Compound; Symmetry; Case; Theory; Result; experiment
CaFeO2; R-3m, #166; -; r2SCAN meta-GGA; mean atomic volume 11.6 Å³/atom; CaFeO2 (P4/mmm): volume 12.69 Å³/atom (diffraction)
CoNi6N; R-3; -; r2SCAN meta-GGA; mean atomic volume 10.2 Å³/atom; -
Pd4GaAl4; P-4c2, #116; -; r2SCAN meta-GGA; "modulus of elasticity in shear 24 GPa; Young modulus 68 GPa"; -
LiC32O4N2H33; P1, #1; -; r²SCAN+D4; Young modulus 14 GPa; -
marcasite-type NiAs2; -; -; r2SCAN meta-GGA; "modulus of elasticity in shear 66 GPa; Young modulus 169 GPa"; -
Ba5Sn2O9; I4/mmm, #139; -; r2SCAN meta-GGA; net magnetization 0.00 μB/atom; -
Rh2PtGe3; Pnma, #62; (301) surface plane; r2SCAN meta-GGA; surface energy γ 1.60 J/m2; -
Ba2Bi2O5; P-3; -; HSE06 hybrid DFT; computed min. direct gap 4.01 eV; -
ScSeS; C2/m, #12; V_Sc×, Sc-rich limit; r2SCAN meta-GGA; formation energy 6.50 eV; -
Na4Li2RhSb4; P4/mnc, #128; -; r²SCAN+rVV10; formation energy per atom -0.40 eV per atom; -
Yb4Ir7As6; Im-3m, #229; -; r2SCAN meta-GGA; mean atomic volume 17.0 Å³/atom; -
LiCaGaN2; P21/c; -; r²SCAN+rVV10; formation energy per atom -0.92 eV per atom; -
PtTeO3; Pnma, #62; -; HSE06+D3; formation energy per atom -0.65 eV per atom; -
NaRuO3; R-3, #148; transition: Néel; HSE06 fit to orders; "molecular-field Néel point (HSE06 fit to ordered spin states) 611 K; θCW (HSE06, fit to magnetic configurations) -679 K"; -
CsCuHfTeS2; Cmcm, #63; -; HSE06 hybrid DFT; computed min. direct gap 0.47 eV; -
Hf10B5Se6; P-3m1, #164; -; r2SCAN meta-GGA; formation energy per atom -1.16 eV per atom; -
MnFeSi2Te2; C2/m, #12; -; r2SCAN meta-GGA; net magnetization 0.85 μB/atom; -
Al35O3N33; P3m1, #156; -; r2SCAN meta-GGA; bulk modulus B0 200 GPa; -
SmPt3Ge; P4/nmm; -; r2SCAN meta-GGA; formation energy per atom -0.97 eV per atom; -
Nb11RuSi24; C2, #5; -; r2SCAN meta-GGA; mean atomic volume 14.6 Å³/atom; -
NiPt3Si4; P21/m; (001) surface, no spin; r2SCAN meta-GGA; surface energy γ 1.38 J/m2; -
CoGeTeO6; P42nm, #102; -; r²SCAN+U; "modulus of elasticity in shear 108 GPa; Young modulus 275 GPa"; -
CrSb2O6; C2/c, #15; -; r²SCAN+U; "weighted surface energy of the Wulff shape 0.82 J/m2; fractional area of the dominant set of symmetry-equivalent faces on the Wulff polyhedron 51 %; flatness of the equilibrium crystal shape 2.12; Wulff shape elongation 1.22; formation energy of a 5 nm nanoparticle -1.755 eV per atom"; -
CoGeAs; P21/c, #14; (010) surface plane; r2SCAN meta-GGA; WF 4.54 eV; -
NiCoN; P4/mmm; (210) surface; r2SCAN meta-GGA; surface energy γ 1.39 J/m2; -
kesterite Ag2CdSnS4; -; (100) surface plane; the study of adsorption in HSE06 (starting from r²SCAN+rVV10's structures); "E_ads(O) from HSE06 2.03 eV; E_ads(S) from HSE06 0.19 eV; HSE06 adsorption energy of O relative to that of S 1.84 eV"; -
Nb2Se; C2/m, #12; -; r2SCAN meta-GGA; "crystal density 7.15 g cm⁻³; E_compound − E_competing phases 23 meV per atom; cohesive energy (E_coh) 5.73 eV per atom; DOS at the Fermi level 0.59 per eV per atom"; -
Na7SrAl8O15N; P1; -; r2SCAN meta-GGA; mean atomic volume 12.6 Å³/atom; -
Gd15Ti9O40; Pm, #6; -; r2SCAN meta-GGA; mean atomic volume 13.7 Å³/atom; -
W2O3(PO4)2; Pnma; element: O; r²SCAN+U; E_f(V_O) at the surface 3.30 eV; -
pyrochlore Y2Hf2O7; Fd-3m; (211) surface, against: InP; r2SCAN meta-GGA; "semilocal ionisation potential IP = E_vac − EV 5.08 eV; semilocal EA 1.33 eV"; -
Li3I2Br; Cmc21, #36; -; HSEsol; formation energy per atom -1.46 eV per atom; -